{"compound": "rhombohedral BiAlO3", "space_group": "R3m", "system": "(0001)-plane biaxial strain: +3%", "method": "PET-OMat-S (machine-learned potential)", "atomic volume [Å³ per atom]": 12.1}
{"compound": "hexagonal Ti4CdAlC2", "space_group": "P-6m2", "system": "(10-10)-plane biaxial strain: -1.6%", "method": "DFT (PBEsol)", "atomic volume [Å³ per atom]": 13.8}
{"compound": "tetragonal MoAs2", "space_group": "I4/mmm", "method": "DFT-LDA", "atomic volume [Å³ per atom]": 15.5, "lab value": "MoAs2 (C2): volume = 16.77 Å³/atom (diffraction)"}
{"compound": "rhombohedral TiNi", "space_group": "R-3m", "system": "at 9 GPa", "method": "DFT-LDA", "atomic volume [Å³ per atom]": 12.1, "lab value": "TiNi (P21/m) at ambient pressure: volume = 13.69 Å³/atom (diffraction)"}
{"compound": "TiO2-II", "system": "(010)-plane biaxial strain: +2.4%", "method": "GFN1-xTB (tight binding)", "atomic volume [Å³ per atom]": 9.4, "lab value": "unstrained TiO2 (P42/mnm): volume = 10.39 Å³/atom (300 K, diffraction)"}
{"compound": "cubic Co3CdN", "space_group": "Pm-3m", "method": "DFT (PBEsol)", "atomic volume [Å³ per atom]": 10.8, "lab value": "volume = 11.34 Å³/atom (diffraction)"}
{"compound": "rhombohedral PdAuAgBi", "space_group": "R-3m", "system": "at 10 GPa", "method": "DFT (r2SCAN)", "atomic volume [Å³ per atom]": 17.9}
{"compound": "cubic BAs", "method": "DFT (PBE)", "atomic volume [Å³ per atom]": 14.0, "lab value": "volume = 13.63 Å³/atom (diffraction)"}